Calculated properties

PBEsol predicts that Y2ReO5 in P4/n has a V/N of 12.4 Å3/atom. HSE06 predicts that cesium hexabromostannate in Fm-3m (constrained to the Cs2SnI6 lattice) has a computed minimum direct energy gap of 2.830 eV. LDA predicts that a 2D sheet of GeSb2Se2Te2 (under an in-plane biaxial strain of +2.4%) (remark: doubtful) has an ionization energy of 6.06 eV. PBE gives Zr3NbTi4Si8 in Pmm2 (+1.6% equibiaxial strain in (001), other strain components zero) a DOS within ~0.4 eV of EF of 0.597 states/eV per atom, an E(ε) − E(0) of 8.298 meV/atom and a half-trace of the in-plane stress tensor (compression negative) of 5.176 GPa. PBE+D3(BJ) predicts that GaB5N4P2 in Amm2 (at 4.5 GPa) has an average electron effective mass of 0.19 m_e. PET-OMat-S (machine-learned potential) gives cristobalite-type boron arsenate in I-4 (+1.5% biaxial strain parallel to (110)) a V/N of 12.3 Å3/atom. When unstrained BAsO4 (I-4) is measured, the volume is 11.26 Å³/atom (diffraction). r²SCAN gives RbTiSSe in Pmm2 (on the lattice of KTiSSe) a DOS within ~0.2 eV of EF of 0.336 states/eV per atom, an average vF of 1.231 10⁵ m/s, a spin polarization P close to the Fermi level of 98.45 % and a highest spin moment of any atom of 0.771 μ_B. PBE+D3(BJ) gives HgBiO2 in P63/mmc a cell parameter a of 3.614 Å, a cell length c of 13.87 Å, a ρ of 9.350 g/cm3, an average nearest-neighbor distance of 2.294 Å and a shortest interatomic distance involving Bi of 2.413 Å. HSE06@PBE gives CsKAgInCl6 in P42/mmc a computed minimum direct energy gap of 2.005 eV. r²SCAN predicts that a 2D sheet of thallium gallium disulfide (under an in-plane biaxial strain of +2%) has a computed band gap of 1.43 eV. PBE gives Pb2SnTiO6 in Pmm2 a ΔEf of -1.85 eV per atom. HSE06@PBE predicts that aluminum niobate in Cmmm (-1% biaxial strain parallel to (001)) has a computed minimum direct energy gap of 3.439 eV.